Simulation summary

PbCdSe2 (P3m1, no. 156)
functional: vdW-DF-cx
mean electron effective mass: 0.34 electron masses

Mo4SSe7 (P3m1), +1% biaxial strain in the (0001) plane
functional: PBE
computed band gap: 0.53 eV

HfMoN2 (P-6m2, no. 187)
functional: PET-MAD-S 1.6 (machine-learned potential)
bulk modulus: 237 GPa

MnFe2Pt (Pmm2, no. 25), +3% (100) biaxial strain
functional: PBE
computed band gap: 0.00 eV

ordered W0.5Mo0.5O3 (Amm2, no. 38), -2% (001) biaxial strain
functional: HSE06@PBE
computed smallest direct gap: 3.245 eV

MoCrBi4 (C2, no. 5), uniaxial strain ε = +2% along [001]
functional: PBEsol
volume: 25.5 Å³ per atom

B1 CdS
functional: PBE+D3(BJ)
density: 6.048 g/cm³
mean distance to the nearest neighbour: 2.707 Å
lattice constant a: 5.414 Å
shortest distance from Cd to another atom: 2.707 Å
experiment: a = 5.464 Å (powder); CdS (hexagonal, P63mc): density 4.826 g/cm³ (single crystal, 298 K)

WMo3Se3S3Te2 (Pm), +3% biaxial strain in the (001) plane
functional: MACE-MPA-0+D3(BJ) (machine-learned potential)
energy relative to the unstrained cell: 21.55 meV/atom
mean in-plane stress, positive in tension: 5.345 GPa

Pb2SSe (P4/mmm), -1% uniaxial strain along [001]
functional: PBEsol
lowest optical phonon at the zone centre (negative if imaginary): 15.27 cm⁻¹

Mn2NCl (R-3m, no. 166)
functional: PBE
remark: not the ground state
formation energy: -0.20 eV per atom

ordered GaTe0.5Se0.5, two-dimensional (2D) nanosheet
functional: PBEsol+D3(BJ)
remark: doubtful
electron affinity: 3.71 eV

Cd2ZnSSe2 (Cm, no. 8), -2% (100) biaxial strain
functional: r²SCAN
lattice constant a: 15.62 Å
lattice constant b: 4.064 Å
lattice constant c: 9.813 Å
density: 5.290 g/cm³
mean distance to the nearest neighbour: 2.489 Å
shortest distance from S to its first shell of neighbours: 2.377 Å

NbMn (R-3m, no. 166)
functional: revPBE
computed band gap: 0.00 eV

IrCo3 (Pm-3m, no. 221)
functional: AM05
remark: doubtful
mean Fermi velocity: 2.962 10⁵ m/s

rutile HfO2 (P42/mnm, no. 136), +1.6% biaxial strain in (001), no Poisson relaxation
functional: PBEsol
remark: without LO-TO splitting
highest zone-center phonon frequency: 759 cm⁻¹
experiment: unstrained HfO2 (P21/c): highest zone-centre phonon 773 cm⁻¹ (Raman scattering)

CsCl-type CsAu (Pm-3m, no. 221)
functional: PBE
computed smallest direct gap: 1.769 eV